Zr3SeS2H3Cl3 (Cm); r2SCAN+D3(BJ); E_f -1.6 eV/atom
Ga3AlN4 (I-42m), under biaxial strain of +1.2% in the (001) plane; PET-MAD-S 1.6 (machine-learned potential); isotropic average of the lattice thermal conductivity tensor at 300 K 107.7 W/m·K; 300 K lattice thermal conductivity (LTC) transverse to the c axis 110.1 W/m·K; lattice thermal conductivity κ_L along c at 300 K 103.0 W/m·K; average lattice thermal conductivity of the isotopically pure crystal at 300 K 116.8 W/m·K
Sn2Pb3Si3 (Amm2); HISS; cell volume per atom 30 Å3/atom
La2AuSi (Amm2); GGA-PBEsol (remark: without LO-TO splitting); highest Γ-point phonon frequency 233 1/cm
Co4Al3Si (Im-3m); r²SCAN; E_f -0.5 eV/atom
CaHfSb (P4/nmm); AM05+SOC; density of electronic states g(E) within roughly 0.2 eV on either side of the Fermi level 0.382 states/eV per atom
Ag2MnSnSe4 (I-42m); HSE; cell volume per atom 27 Å3/atom
scheelite-type ZrGeO4, under biaxial strain of -1.6% in the (100) plane; PET-OMAD-S (machine-learned potential); strain energy 6.178 meV/atom; average in-plane stress (tensile positive) -6.107 GPa
TaW2Mo3 (P4/mmm); r²SCAN; out-of-plane (c-axis) ρλ product 8.689 10⁻¹⁶ Ω m²
spinel CuGa2O4; GGA-PBEsol (remark: without LO-TO splitting); highest Γ-point phonon frequency 651 1/cm
KAgZrF6 (P312), at a pressure of 5 GPa; LDA; theoretical band gap 2.7 eV
K2H2I3Br (P3m1); GGA-PBEsol; electron effective mass 0.45 m₀
LiRuIn2 (Fm-3m); HSE; cell volume per atom 17 Å3/atom; vs measured: volume 16.69 Å³/atom (diffraction)
BeZn2Te3 (Imm2); GGA-PBEsol; E_f -0.4 eV/atom
Hg2Zn3S4Se (Imm2); r2SCAN+rVV10; theoretical band gap 0.9 eV
RuTeF (P3m1); HSE (remark: doubtful: it includes the strain energy of another functional's geometry); E_f -0.6 eV/atom